DFT (PBEsol) gives In5GaN6 (C222) a bulk modulus K of 143 GPa. HSE06+D3(BJ) predicts that Sn2PtS4Se2 (C2/m) has a heat of formation of -0.57 eV/atom. HSE06 hybrid DFT predicts that AlInCuLiTe₄ (No. 82) has a heat of formation of -0.63 eV/atom. SG4 gives MgTaIr2 (Fm-3m) a frequency of the lowest Γ-point optical mode (negative values denote imaginary frequencies) of 108.9 cm⁻¹. When ZnP2 (P41212) is measured, the thermal conductivity is 14 W/(m K) (single crystal, 300 K). PET-MAD-S 1.6 (machine-learned potential) gives ZnP₂ (No. 98) a frequency of the lowest Γ-point optical mode (negative values denote imaginary frequencies) of 91.52 cm⁻¹, a lattice thermal conductivity (κ_xx + κ_yy + κ_zz)/3 at 300 K of 6.928 W m-1 K-1, a 300 K lattice thermal conductivity (LTC) transverse to the c axis of 5.878 W m-1 K-1, a c-axis lattice thermal conductivity at 300 K of 9.027 W m-1 K-1 and a Tr(κ_L)/3 at 300 K with zero isotopic mass variance of 7.081 W m-1 K-1. r2SCAN meta-GGA predicts that SrTe₂ (No. 15) has a calculated min. direct gap of 0.270 eV. DFT-LDA gives ZnMnSe₂ (No. 115) (remark: not the ground state) a cell volume per atom of 21.7 Å^3/atom. MACE-MPA-0+D3(BJ) (machine-learned potential) gives ordered In₀.₅Ga₀.₅S₀.₅Se₀.₅ (No. 186) (shear strain of +2.25% between the [11̄00] and [0001] directions) a frequency of the lowest Γ-point optical mode (negative values denote imaginary frequencies) of 20.89 cm⁻¹. optB88-vdW gives TaV₂MoC₄ (No. 160) a N(E) within ~0.2 eV of E_F of 0.445 states/eV per atom. DD-RSH-CAM gives SnCs₂BrCl₃I₂ (No. 42) (under biaxial strain of +1% in the (100) plane) a calculated bandgap of 3.45 eV. r2SCAN meta-GGA gives CaCuB (P-6m2) (remark: doubtful) a mean magnitude of the group velocity on the Fermi surface of 4.983 10⁵ m/s and a bulk resistivity × MFP, c direction of 19.73 10⁻¹⁶ Ω m². rVV10 gives Ge₂Y₂S₅ (No. 164) a bulk modulus K of 43 GPa. DFT (PBEsol) gives ZrTa2W3 (P2/m) (on the lattice of TiTa2W3) a N(E) within ~0.2 eV of E_F of 0.935 states/eV per atom, an orientationally averaged unscreened plasma frequency of 6.867 eV and an orientation-averaged ρλ product of 6.414 10⁻¹⁶ Ω m². HSE06 hybrid DFT gives ordered Al₀.₅In₀.₅Sc (No. 63) (at the lattice parameters of MgSc₂In) a N(E) within ~0.2 eV of E_F of 0.426 states/eV per atom. PET-OMAD-S (machine-learned potential) predicts that Ga4P3N (Cm) has a longitudinal wave velocity of the polycrystalline aggregate of 5.955 km/s, a polycrystalline shear wave velocity of 3.371 km/s and a θ_D from elastic constants of 428.4 K. Measurements on MoO3 (Pnma) find a highest zone-centre phonon of 996 cm⁻¹ (298 K, b_u Mo-O stretch, infrared). PET-MAD-S 1.6 (machine-learned potential) predicts that MoO₃ (No. 173) (remark: without LO-TO splitting) has a highest phonon wavenumber at q = 0 (without LO–TO splitting) of 946 cm⁻¹. TM gives InAg₂Y (No. 139) a N(E) within ~0.4 eV of E_F of 0.349 states/eV per atom. HSE06 hybrid DFT predicts that Mg3ZnSe4 (R-3m) has a calculated bandgap of 1.77 eV. r2SCAN meta-GGA predicts that VSe₂ (No. 61) has a calculated bandgap of 0.00 eV. mTASK gives ordered AlP₀.₅As₀.₂₅Sb₀.₂₅ (No. 25) (at p = 1 GPa) a calculated min. direct gap of 1.740 eV. DFT (PBEsol) gives Ru₃Ti₂Nb (No. 123) a bulk modulus K of 242 GPa. QSGW predicts that KAsF₄ (No. 5) (under biaxial strain of +1.5% in the (001) plane) has a calculated min. direct gap of 9.824 eV. r2SCAN0 predicts that TiSi2C3 (P3m1) (at 10 GPa) has a calculated bandgap of 2.87 eV. DFT-LDA predicts that Al₇P₂As₃Sb₂ (No. 160) has a heat of formation of -0.40 eV/atom. PET-OMat-S (machine-learned potential) gives TiMnRhPb (F-43m) a frequency of the lowest Γ-point optical mode (negative values denote imaginary frequencies) of 171.7 cm⁻¹. As measured, unstrained NbAs2 (C2/m) has a volume of 18.01 Å³/atom (295 K, diffraction). optPBE-vdW predicts that NbAs2 (C2/m) (+1.5% biaxial strain in the (001) plane) has a cell volume per atom of 19.1 Å^3/atom. evGW@r2SCAN gives SiH₃Br (No. 36) (at p = 1 GPa) a calculated bandgap of 8.41 eV. r2SCAN+rVV10 gives Ge₂In₂Te₅ (No. 164) (remark: without LO-TO splitting) a highest phonon wavenumber at q = 0 (without LO–TO splitting) of 192 cm⁻¹. Experimentally, CdS (F-43m) has a volume of 24.81 Å³/atom (diffraction). PET-OMat-S (machine-learned potential) gives hawleyite (CdS) a cell volume per atom of 26.1 Å^3/atom. SCAN+rVV10 gives CrAu5 (Cmmm) (on the lattice of WAu5) a magnetic moment per atom of 0.71 μ_B/atom. HSE12s predicts that IrCs₂ClBr₅ (No. 107) has a magnetic moment per atom of 0.11 μ_B/atom. r2SCAN meta-GGA predicts that ZnPdHf₄ (No. 65) has a N(E) within ~0.2 eV of E_F of 0.412 states/eV per atom.